Calculated properties

ScAlN2 (space group P6_3mc, no. 186) / HSE06 / calculated direct band gap 4.60 eV
InAl3O6 (space group R3, no. 146) / r²SCAN / cell volume per atom 9 Å3/atom
Ba2MgGe2O7 (space group P-421m) / r2SCAN+rVV10 / crystal density 4.78 g/cc / decomposition energy (negative if stable) -9 meV/atom / cohesive energy per atom 5.51 eV atom⁻¹
BaV2O6 (space group Pbcn) / r²SCAN / shear modulus 21 GPa / elastic modulus (E) 52 GPa
strontium orthovanadate (space group R-3m, no. 166) / DD-r2SCANH with spin-orbit coupling / calculated energy band gap 6.6 eV [observed: band gap = 3.45 eV (powder, 295 K, UV-visible diffuse reflectance)]
CdI2-type hafnium diselenide / HSE06 / calculated energy band gap 1.2 eV [observed: band gap = 1.13 eV (CdI2 type, indirect, optical absorption)]
TlSr2MnMoReO12 (space group C2/c, no. 15) / HSE06 / calculated energy band gap 1.8 eV
Ti6TlB11 (space group Pmmn, no. 59) / r²SCAN (remark: the magnetic order is undecided) / largest atom-resolved magnetic moment 0.19 μB / spontaneous magnetization 0.01 T / absolute value of the spin polarization at EF 10 % / energy gain of the FM state over the most stable alternative spin configuration 0.0 meV per magnetic atom
Hf4TaIr2Cu3Al2Sn3 (space group C2) / HSE06 / calculated direct band gap 0.72 eV / calculated Eg (with SOC) 0.52 eV
CdZnBe2Te4 (space group Pmn2_1, no. 31) / a search for surface states (r2SCAN+rVV10) (remark: may differ on a face or cut of like energy) / calculated extent of unoccupied surface states into the band gap 0.00 eV / calculated in-gap extent of occupied surface states above the bulk VBM 0.00 eV / calculated total in-gap energy width of surface states 0.00 eV
NiCu4Al (space group P-6, no. 174), (0001) face / r²SCAN (remark: on the NiCuAl side of (0001), nearest to Ni) / energy barrier for dissociating gaseous H2 on the surface (r²SCAN) 0.1 eV / energy barrier for H2 dissociation from the molecularly adsorbed state (r²SCAN) 0.06 eV / r2SCAN transition-state energy for H2 dissociation -0.20 eV / r²SCAN co-adsorption energy of adjacent H2 fragments -0.73 eV
BaPt4Si2 (space group P4/mmm) / r²SCAN / shear modulus 31 GPa / elastic modulus (E) 85 GPa